Computed values

| Formula | Space group | Case | Theory | Result | lab value |
|---|---|---|---|---|---|
| BaZnGa | P63/mmc | - | r2SCAN meta-GGA | cell length a 4.398 Å; c 10.28 Å | - |
| Ga7AlP8 (gallium aluminum phosphide) | R3m | - | r2SCAN meta-GGA | cell length a 3.857 Å; c 75.58 Å | - |
| CaAl3Ge (calcium aluminum germanide) | P1 | - | DFT (PBEsol) | cell length a 4.148 Å; b-axis lattice constant 4.366 Å; c 6.292 Å | - |
| CaLa2P (calcium lanthanum phosphide) | - | (11-20) film, with a thickness of about 8 Å, orientation given in the ordered crystal's own axes | DFT (PBEsol) | cell length a 6.951 Å; b-axis lattice constant 10.37 Å; mean nearest-neighbour distance 3.012 Å; thickness between the outermost atoms 6.099 Å | - |
| NaH2S2O4 | C2 | As substituting for S (2-fold site), 1 out of 8 | HSE06 hybrid DFT | cell length a 15.61 Å; b-axis lattice constant 6.389 Å; c 5.399 Å; average distance from the dopant site to its 2 nearest neighbors 2.259 Å; change in average atomic volume 2.571 % | - |
| Sc2CoSiGe | C2/m | - | r2SCAN meta-GGA | cell length a 9.899 Å; b-axis lattice constant 3.950 Å; c 9.537 Å | - |
| Ba4YO5 (barium yttrium oxide) | I4 | - | r2SCAN meta-GGA | cell length a 8.475 Å; c 5.466 Å; calculated density 6.076 g/cm³; mean nearest-neighbour distance 2.436 Å; average bond length from Y to its 5 closest atoms 2.297 Å | - |
| Ti2Ni3 intermetallic | Cmcm | - | r2SCAN meta-GGA | cell length a 13.25 Å; b-axis lattice constant 4.433 Å; c 4.295 Å | - |
| CaAuIn intermetallic | Pnma | Pb substituting for In, Pb doping level: 12.5% | r2SCAN meta-GGA | cell length a 7.406 Å; b-axis lattice constant 4.655 Å; c 8.390 Å; average distance from the dopant site to its 4 nearest neighbors 2.914 Å; change in average atomic volume 1.004 % | - |
| Rb2TeSe2 | Cmc2_1 | - | r2SCAN meta-GGA | cell length a 8.009 Å; b-axis lattice constant 11.09 Å; c 8.090 Å; calculated density 4.221 g/cm³; mean nearest-neighbour distance 2.958 Å; average bond length from Te to its 2 closest atoms 2.579 Å | - |
| GeSe2 | I-42d | - | HSE06 hybrid DFT | cell length a 6.012 Å; c 9.520 Å | a = 5.731, c = 9.691 Å (powder X-ray diffraction) |
| HfIrAl5 intermetallic | P4/mmm | Nb substituting for Hf, 1 out of 4 | r2SCAN meta-GGA | cell length a 4.174 Å; c 6.690 Å; average distance from the dopant site to its 12 nearest neighbors 2.887 Å; change in average atomic volume -0.839 % | - |